First-principles data

formula & space group & system & theory & remark & result & experiment \\
\hline
Mg$_2$Co$_3$Ga & R$\bar{3}$m & -2% biaxial strain in the (0001) plane & PBEsol+SOC & - & net spin moment 0.6 Bohr magnetons per atom & - \\
MgAgAs-type LuNiSb & - & at 4 GPa & r2SCAN & - & lowest optical phonon frequency at Γ (imaginary shown as negative) 169.6 1/cm; isotropic average of the lattice thermal conductivity tensor at 300 K 14.39 W/mK; κ$_l$,avg (300 K, no isotope scattering) 14.68 W/mK & LuNiSb (F-43m) at ambient pressure: thermal conductivity 5.9 W/(m K) (polycrystal, 300 K, less the electrons' part, laser flash) \\
AgInRuH$_6$ & P312 & - & LDA & - & E$_{form}$ 0.0 eV atom⁻¹ & - \\
wurtzite CdSe & P63mc & -1% biaxial strain in the (11-20) plane & vdW-DF2 & - & energy relative to the unstrained structure 1.275 meV atom⁻¹; average in-plane stress (tensile positive) -0.539 GPa & - \\
CaGaH5 & P21 & - & r2SCAN & - & E$_{form}$ -0.3 eV atom⁻¹ & - \\
Ba$_3$La & P$\bar{6}$m2 & on the lattice of Ba3Sr & HISS & - & electronic density of states near the Fermi level (within about 0.2 eV) 1.908 states/eV per atom & - \\
Mg$_2$CrSO$_8$ & Amm2 & - & AM05 & doubtful & CBM effective mass 2.81 m_0 & - \\
Ti$_2$PtIrCu$_2$Al$_2$ & P$\bar{4}$m2 & - & PBEsol & doubtful: the average over energy may be far from the value at the Fermi level itself, and can even change the other way & electronic density of states near the Fermi level (within about 0.2 eV) 0.632 states/eV per atom & - \\
Co2C & Pnnm & +1.2% uniaxial strain along [100] & PBEsol & without LO-TO splitting & highest-frequency Γ mode without LO–TO splitting 711 1/cm & - \\
Cd3ZnSeTe3 & R3m & - & HSE06 & - & lattice parameter a 4.489 Å; c lattice constant 44.11 Å; ρ$_{calc}$ 5.593 g/cc; average nearest-neighbor distance 2.697 Å; shortest center-to-vertex distance in the Cd coordination polyhedron 2.711 Å; longest Cd–neighbour distance in the first coordination sphere 2.836 Å & - \\
Ta$_2$WSi$_6$ & C222 & - & optB88-vdW & - & V/N 15 Å^3/atom & - \\
BaSrSi & F$\bar{4}$3m & - & RPA@r2SCAN & - & E$_{form}$ -0.4 eV atom⁻¹ & - \\
Ga$_4$AsPSb$_2$ & I$\bar{4}$ & +1.5% uniaxial strain along [100] & GLLB-SC & - & calculated band gap E$_g$ 0.8 eV & - \\
Cu$_6$MgAl & Fm$\bar{3}$m & on the lattice of Pt6MgAl & r2SCAN & - & lowest optical phonon frequency at Γ (imaginary shown as negative) 58.82 1/cm & - \\
TlKF$_2$ & R$\bar{3}$m & - & PET-MAD-S 1.6 (machine-learned potential) & - & E$_{form}$ -2.4 eV atom⁻¹ & - \\
SrCaBi$_2$F$_{10}$ & C2 & - & LDA & doubtful: it includes the strain energy of another functional's geometry & SrBiF$_5$–CaBiF$_5$ mixing energy (C2/c endmembers as reference) 2.067 meV atom⁻¹ & - \\
La$_2$ScCu & P4mm & - & LDA & - & calculated band gap E$_g$ 0.0 eV & - \\
K$_4$AuI$_2$Cl & P2/m & - & r2SCAN+D3(BJ)-ATM+SOC & - & CBM effective mass 0.72 m_0 & - \\
Ga$_4$As$_3$Sb & Amm2 & - & r2SCAN & - & V/N 24 Å^3/atom & - \\
Ga$_2$AlAs$_3$ & I$\bar{4}$m2 & +2% biaxial strain in the (001) plane & HSE06 & - & calculated band gap E$_g$ 1.4 eV & - \\
Mg4RhCd & P4/mmm & - & PET-OMAD-S (machine-learned potential) & doubtful: it relaxed to a cell whose proportions differ from the given one's by over 8% & lowest optical phonon frequency at Γ (imaginary shown as negative) 66.45 1/cm & - \\
Au$_3$Pd & Pmm2 & - & r2SCAN & - & intrinsic resistivity at 300 K 3 μΩ-cm & - \\
Ga2In2TeS3Se2 & P1 & - & HISS & - & V/N 27 Å^3/atom & - \\
SrGe$_4$O$_9$ & C2 & - & MACE-MPA-0 (machine-learned potential) & - & E$_{form}$ -2.1 eV atom⁻¹ & - \\
HgP$_2$ & I4$_1$22 & - & r2SCAN & - & ρ$_{calc}$ 6.422 g/cc; average nearest-neighbor distance 2.345 Å; lattice parameter a 7.735 Å; c lattice constant 4.538 Å; ⟨d⟩ from the Hg site to its 4 NNs 2.646 Å & - \\
Hf$_2$ZnGa & Fm$\bar{3}$m & - & r2SCAN+SOC & doubtful: it includes the strain energy of another functional's geometry & E$_{form}$ -0.3 eV atom⁻¹ & - \\
Sr3OTe2 & P-3m1 & - & DD-r2SCANH & - & calculated minimum direct band gap 2.822 eV & - \\
V$_3$SnN & Pm$\bar{3}$m & - & vdW-DF3-opt2 & - & V/N 13 Å^3/atom & - \\
MoNi$_2$Ru & P4/mmm & - & HSE06 & - & V/N 12 Å^3/atom & - \\
Hf$_2$Ta$_3$NbC$_6$ & P$\bar{3}$m1 & - & HSE06 & - & calculated band gap E$_g$ 0.0 eV & - \\
otavite (CdCO$_3$) & - & at 6 GPa & LDA & - & V/N 10 Å^3/atom & CdCO3 (R-3c) at ambient pressure: volume 11.39 Å³/atom (diffraction) \\
Gd3RbTl2S6 & C2/m & - & PBEsol & - & net spin moment 1.8 Bohr magnetons per atom & - \\